Computed values

Q: What does r²SCAN+rVV10 give for ordered ZrIn0.8Al0.2 (P4/mmm, No. 123)?
A: The shear modulus is 59 GPa and the tensile modulus is 148 GPa.

Q: What does r2SCAN give for HfYN2(10-14) surface (R-3m, No. 166)?
A: The surface energy is 1.4 J m-2.

Task: estimate the evGW0 result for SnHfS3 (Pnma, No. 62).
Answer: theoretical energy band gap 2.2 eV

Task: estimate the r2SCAN result for Y3K9Si12O32F2 (P-1, No. 2).
Answer: volume per atom 15 Å³ per atom
When Y3K9Si12O32F2 (P-1) is measured, the volume is 14.94 Å³/atom (298 K, diffraction).

Q: What does derived from a search for surface states (r²SCAN) give for GaZn2AsN4 (I-4, No. 82)?
A: The bulk bandgap retention at the surface with a semilocal functional is 31 %.

Task: estimate the r²SCAN+rVV10 result for a neutral nitrogen vacancy (V_N) in PtCa2N2 (Immm, No. 71) (at the N-rich extreme).
Answer: formation enthalpy 1.6 eV

Q: What does r2SCAN give for Ti8O9 (C2/m, No. 12) (spin-paired calculation)?
A: The formation energy from the elements is -2.8 eV atom⁻¹.

Task: estimate the r²SCAN+rVV10 result for Al3AgAs2Te2 (Cmm2, No. 35).
Answer: volume per atom 26 Å³ per atom

Q: What does r²SCAN, against HSE06's band edges give for the hydrogen interstitial (H_i) in Na3B5O8S (P21/c, No. 14)?
A: The donor ionisation energy (EC − ED) is 2.90 eV, the distance of the deepest charge transition level from the closer band edge is 2.31 eV, the acceptor level above the VBM is 2.31 eV and the formation energy of interstitial H⁺ with the Fermi level at the valence band maximum (H2 gas reference) is -0.62 eV.

Q: What does r²SCAN+U give for the (001) surface of SrMg24Zn3Ni4O32 (I4/mmm)?
A: The surface energy is 0.8 J m-2.

Q: What does r²SCAN+rVV10 give for Al4Ag8Sr (I4/mmm, No. 139)?
A: The magnetic moment per atom is 0.0 μ_B/atom.

Q: What does r2SCAN give for Li2KBO3 (Pnma, No. 62)?
A: The formation energy from the elements is -2.3 eV atom⁻¹.

Q: What does r2SCAN give for CuTi2N(010) surface (Cmcm, No. 63)?
A: The surface energy is 2.2 J m-2.

Task: estimate the phonons alone in r²SCAN, at 300 K result for NiCoSi4 (R-3m, No. 166).
Answer: r2SCAN electron mean free path at room temperature 23.8 nm

Task: estimate the r2SCAN result for Ni2Co2GdB(111) surface (Cmm2, No. 35).
Answer: surface energy 2.0 J m-2

Task: estimate the r²SCAN+rVV10 result for CsPI3(111) surface (P21/c, No. 14).
Answer: surface energy 0.2 J m-2